Computed values

We ran HSE on an In_Ga center in Ga₂Ag₂Mg₂Ba (space group R3̄m) (site fraction 1/8) and found that its N(E) within ~0.4 eV of EF is 0.438 states/eV per atom.
When WTa₂C₃(110) (space group I4/mmm) (8.8 Å slab) is calculated with r²SCAN+rVV10, the E_surf is 1.85 J/m².
When P substituting for O in delafossite YCuO2 (space group R-3m) (1 in 26) is calculated with LDA, the net μ_spin per cell is 1 μB and the max. atomic spin moment ms is 0.579 μB.
We ran HSE on a neutral V_O center (3-fold site) in InNaGe₂O₆ pyroxene (supercell of 40 atoms) and found that its calculated largest Eg near the Fermi energy is 3.503 eV and its calculated gap between the highest occupied and lowest unoccupied levels is 3.503 eV.
When a neutral Vac_V center in CrMoV₂ (space group Fm3̄m) (supercell of 32 atoms) is calculated with r²SCAN, the N(E) within ~0.4 eV of EF is 0.934 states/eV per atom.
We ran TM on a neutral Tl_Te center in Tl₅Te₂Br (space group I4/mcm) (32-atom supercell, elemental reference states) (remark: doubtful: it includes the strain energy of another functional's geometry) and found that its formation enthalpy is 2.28 eV.
When a neutral Au-on-Pd antisite in Zr2PdAu (space group P4/mmm) (32-atom cell) is calculated with r²SCAN, the average outward breathing displacement of the defect's nearest neighbours is 0.020 angstrom and the largest host-atom relaxation distance is 0.022 angstrom.
We ran r²SCAN on a Ga_Sn center in SnPdPt₆ (space group P4/mmm) (site fraction 1/4) and found that its N(E) within ~0.4 eV of EF is 0.930 states/eV per atom.
We ran AM05 on AlFeCo₂ (space group Fm3̄m) and found that its N(E) within ~0.4 eV of EF is 0.503 states/eV per atom, its electron spin polarization in an energy window around EF is -15.02 % and its max. atomic spin moment ms is 2.687 μB. In the lab, CoFe0.5Al0.5 (Pm-3m) shows an ordered moment of 2.68 μB (film, 10 nm, for Fe, 300 K, XMCD sum rules).
When an Ag_As center in Cu₃AsS₄ (space group P4̄3m) (site fraction 1/4) is calculated with PET-MAD-S 1.6 (machine-learned potential), the substitution energy E_sub is 0.70 eV.
We ran HSE on a neutral Ni-on-Ru antisite (next to 9 Al, 1 Ni and 4 Ru) in Ru2NiAgAl6 (space group Amm2) (30-atom cell, from the pure elements) (remark: doubtful: it includes the strain energy of another functional's geometry) and found that its formation enthalpy is 1.61 eV.
We ran GGA-PBEsol on GaNi₂Y₂(010) (space group Immm) (10.6 Å slab) and found that its N(E) within ~0.2 eV of EF is 0.846 states/eV per atom.
We ran GGA-PBEsol on GaCaI₃ (space group C2/m) and found that its bulk modulus K is 11 GPa.
When a Zn_Ga center (site 2 of 3) in GaInN₂ (space group Pm) (site fraction 1/6) is calculated with r²SCAN (remark: doubtful), the net μ_spin per cell is 0.211 μB and the max. atomic spin moment ms is 0.054 μB.
When Au₅Ba₂As₃ (space group C222) is calculated with r²SCAN, the N(E) within ~0.4 eV of EF is 0.294 states/eV per atom.
We ran PET-OMAD-S (machine-learned potential) on Cu₂AuRh (space group P4/mmm) and found that its V/N is 13.3 Å³/atom.
We ran SevenNet-0 (machine-learned potential) on a neutral In vacancy (next to 4 Sb and 2 Te) in In2SbTe (space group P4/mmm) (32-atom cell, from the pure elements) and found that its formation enthalpy is 0.54 eV.
When a Sn_Mo center in A15 Mo₃Ge (space group Pm3̄n) (site fraction 1/24) is calculated with GGA-PBEsol, the N(E) within ~0.4 eV of EF is 0.540 states/eV per atom.
When Te substituting for Br in Y2O2BrI (space group P4mm) (1 in 4) is calculated with SCAN+rVV10, the net μ_spin per cell is 1 μB.
We ran HSEsol on dicalcium plumbide(100) (space group Pnma) (18.4 Å slab) and found that its calculated direct gap Eg,dir is 0.718 eV. When bulk Ca2Pb (PbCl2 type, Pnma) is measured, the band gap is 0.46 eV.
When Zn₂Pt₃V (space group P4/mmm) is calculated with r²SCAN, the E_form is -0.62 eV/atom.
We ran r²SCAN on potassium dichloroiodate (space group C2/c) and found that its E_form is -1.30 eV/atom.
We ran GGA-PBEsol on WB2 (space group R-3m) and found that its V/N is 9.4 Å³/atom. In experiments on WB2 (P6/mmm), the volume is 8.03 Å³/atom (diffraction).
When Mg₂CaP₂O₈(101̄1) (space group P3̄) (3.8 Å slab) is calculated with AM05 (remark: doubtful: it includes the strain energy of another functional's geometry), the E_surf is 0.49 J/m².
We ran PET-MAD-S 1.6 (machine-learned potential) on Sn6AsP2Se6 (space group C2/m) (remark: doubtful: it includes the strain energy of another functional's geometry) and found that its E_form is -0.23 eV/atom.
We ran HSE on InPd₂Mn(110) (space group Fm3̄m) (4.5 Å slab) (remark: doubtful) and found that its N(E) within ~0.2 eV of EF is 0.353 states/eV per atom.
When RhCo3 (space group R-3m) is calculated with GGA-PBEsol, the C13 is 119.9 GPa, the C33 is 443.4 GPa, the C44 is 97.70 GPa, the max. atomic spin moment ms is 1.793 μB and the Poisson's ratio (Hill) is 0.285.
When the (010) surface of Ca2PtAu (space group Amm2) (3.9 Å film) is calculated with HSE (remark: doubtful: it includes the strain energy of another functional's geometry), the E_surf is 0.80 J/m².
We ran r²SCAN on HgTi(101) (space group P4/mmm) (14.4 Å slab) and found that its N(E) within ~0.2 eV of EF is 0.690 states/eV per atom, its electron spin polarization in an energy window around EF is 22.24 % and its max. atomic spin moment ms is 1.269 μB.
We ran r²SCAN on a Nb_Pb center in lead dioxide (space group Pnma) (dopant: Nb, 12.5%) and found that its N(E) within ~0.4 eV of EF is 0.081 states/eV per atom.
We ran MACE-MPA-0 (machine-learned potential) on Co₄Ti₃Ge₄ (space group Immm) and found that its bulk modulus K is 178 GPa.
When a P_S center in Rh₂NiS₄ (space group I4₁/amd) (site fraction 1/16) is calculated with r²SCAN+rVV10, the N(E) within ~0.4 eV of EF is 0.538 states/eV per atom.